At the optB88-vdW level, the (11-20) surface of CdZn4Se3Te2 (R3m) (8.3 Å film) (remark: doubtful: it includes the strain energy of another functional's geometry) shows a surface energy γ of 0.38 J m⁻². According to PBE, hexagonal ZrMoN₂ (P6̄) (remark: doubtful) has a D(E) averaged from about 0.4 eV below to about 0.4 eV above EF of 0.219 states/eV per atom. At the r2SCAN level, the (010) face of scotlandite (PbSO₃) (5.4 Å thick film) shows an ionization potential of 6.42 eV. At the PBE0@PBE level, an atomically thin sheet of hexagonal BN (P6̄m2) (layer count 3) shows a theoretical band gap of 6.44 eV. Measurements on BN (P-6m2) find an optical gap of 6.1 eV (film, 1 layer, 10 K, deep-UV reflectance and photoluminescence). According to revPBE, the (101) surface of BeTa2 (I4/mcm) (9.4 Å film) has a vacuum work function of 3.60 eV. According to HSE06@PBE, the (11-20) surface of Ba2OS (P3m1) (6.9 Å film) has an EA of 1.56 eV. At the SevenNet-l3i5 (machine-learned potential) level, neutral hydrogen at an interstitial site in eta-Zr₄Pd₂O (28 atoms per supercell, pure elements as reference) shows a defect formation enthalpy ΔHf of 1.44 eV. According to PBEsol, the rhombohedral InAlPSb (112̄0) surface (R3m) (10.7 Å thick film) has an EA of 4.32 eV. At the PET-OMat-S (machine-learned potential) level, the (110) surface of bcc Fe (Im-3m) (6.0 Å film) shows a surface energy γ of 2.59 J m⁻². Experiment gives Fe (Im-3m) a mean surface energy of 2.1 J/m² (generally measured just below the melting point). According to PBE+D3(BJ), trigonal InGaSe₂ (P3m1) has an atomic volume of 26.8 Å^3/atom. At the PBE level, ScInN2 (C2/m) (remark: doubtful) shows an electron band mass of 0.79 m_0. According to PET-OMAD-S+D3(BJ) (machine-learned potential), a neutral missing sulfur atom (site 3 of 4) in monoclinic Sb₄S₄BrI₃ (Pm) (24 atoms per supercell, pure elements as reference) has a defect formation enthalpy ΔHf of 1.83 eV. According to r2SCAN, tetragonal BSbO₄ (I4̄) has a unit-cell parameter a of 4.755 Å and a unit-cell edge length c of 6.981 Å. At the PBEsol level, a nitrogen-for-oxygen substitution in argutite (GeO₂) (substituted fraction x = 1/16) shows a unit-cell parameter a of 4.439 Å, a unit-cell edge length c of 2.896 Å, a mean dopant–neighbour distance over the 3 closest atoms of 1.916 Å and a per-atom volume change ΔV/V0 of 0.929 %. At the PBE level, the tetragonal MgO (100) surface (P4₂/mnm) (8.3 Å thick film) shows an EA of 2.39 eV. In experiments on MgO (Fm-3m), the electron affinity is 1.2 eV. At the r2SCAN level, the trigonal InGa₂SbAs₂ (112̄0) surface (P3m1) (10.7 Å thick film) shows an ionization potential of 5.01 eV.